HSE predicts that PtSi2O4 (P21/c) (-3% uniaxial strain along [100], other dimensions held) has a calculated smallest direct gap of 2.316 eV.
PBE0 gives PbLa2Nb2O9 (No. 139) (using the BaLa2Nb2O9 cell parameters) a calculated smallest direct gap of 4.153 eV.
HSE predicts that Al7AsSb6 (No. 119) has a calculated smallest direct gap of 1.554 eV.
M06-SX gives SiSn (No. 164) (remark: doubtful) a calculated smallest direct gap of 0.807 eV.
r²SCAN+D3(BJ) predicts that AlGeS3 (No. 162) has a calculated smallest direct gap of 2.164 eV.
GGA-PBEsol predicts that Mg2SbAs3 (Cmc21) (at 0.5 GPa) has a calculated smallest direct gap of 0.614 eV.
evGW@r²SCAN gives AuCl3 (No. 14) (applied [001]–[010] shear of +3%) a calculated smallest direct gap of 4.027 eV and a median energy of the optical transitions of 9.115 eV.
CAM-B3LYP predicts that Sn2PtS3Se3 (No. 156) (at p = 3 GPa) has a calculated smallest direct gap of 4.324 eV.
HSE predicts that CsKZn2As2 (No. 164) has a calculated smallest direct gap of 1.042 eV and a hole mass (harmonic mean over directions) of 0.155 m_e.
r²SCAN predicts that C4Cl6 (No. 12) (at p = 6 GPa) has a calculated smallest direct gap of 4.055 eV.
evGW0@r²SCAN predicts that CsSbN2 (No. 227) has a calculated smallest direct gap of 1.704 eV.
sX-LDA gives rocksalt ZnO (-1.5% [001] uniaxial strain) a calculated smallest direct gap of 3.804 eV. When unstrained ZnO (P63mc) is measured, the band gap is 3.37 eV (powder, 10 K, photoluminescence).
HSE03 predicts that Mg2AgO6I (R3) has a calculated smallest direct gap of 2.122 eV and a median energy of the optical transitions of 11.07 eV.
ωB97X predicts that Hg5ZnSe5Te (No. 143) has a calculated smallest direct gap of 4.129 eV.
LDA predicts that BaPbTe2 (P4/mmm) has a calculated smallest direct gap of 1.128 eV.
optB88-vdW gives Ag4In4S6TeSe (P1) a calculated smallest direct gap of 0.343 eV.
HSE06+D3(BJ) gives C10H6O6 (No. 15) (at p = 6 GPa) a calculated smallest direct gap of 3.023 eV and a hole mass (harmonic mean over directions) of 1.505 m_e.
AM05 gives LuF3 (Pm-3m) (+2.4% uniaxial strain along [001], other dimensions held) a calculated smallest direct gap of 6.496 eV.
r²SCAN+D3(BJ) predicts that C14H8Hg2I4S6 (P-1) (+0.75% biaxial strain in the (001) plane) has a calculated smallest direct gap of 2.024 eV.
HSE predicts that SiGe2N4 (No. 11) has a calculated smallest direct gap of 4.576 eV.
HSE gives Tl4HClBr2 (No. 10) a calculated smallest direct gap of 2.650 eV and a hole mass (harmonic mean over directions) of 0.495 m_e.
DD-PBE0 gives NaZn2AlSe4 (No. 121) a calculated smallest direct gap of 2.724 eV.
r²SCAN+D3(BJ) gives rhombohedral Bi2Te3 (+2.4% strain along [0001], no Poisson relaxation) a calculated smallest direct gap of 0.851 eV. In the lab, unstrained Bi2Te3 (R-3m) shows a smallest direct gap of 0.18 eV.
SCAN0 gives BaZn2Si2O7 (No. 63) (applied [100]–[001] shear of +4.5%) a calculated smallest direct gap of 6.396 eV and a median energy of the optical transitions of 14.51 eV.
optPBE-vdW gives Mg2CdZnO4 (No. 156) ((0001) plane strained biaxially by -1.2%) a calculated smallest direct gap of 0.821 eV.
GW (G₀W₀@r²SCAN) gives LaScAl2O6 (No. 164) (+1.5% [11-20] uniaxial strain) a calculated smallest direct gap of 5.646 eV and a median energy of the optical transitions of 11.30 eV.
LDA gives HfRuI6 (P-31m) a calculated smallest direct gap of 0.933 eV.
evGW0@r²SCAN predicts that ScZn3AlO6 (No. 160) has a calculated smallest direct gap of 4.469 eV.
HSE gives Sc3Al2Ga2N7 (No. 160) a calculated smallest direct gap of 3.155 eV.
r²SCAN gives Sr3TiPbO7 (I4mm) a calculated smallest direct gap of 2.358 eV.
r²SCAN predicts that palmierite-type Ba3Nb2O8 has a calculated smallest direct gap of 5.388 eV.
TASK predicts that GaAl4AsSb4 (No. 44) (at p = 4 GPa) has a calculated smallest direct gap of 1.510 eV.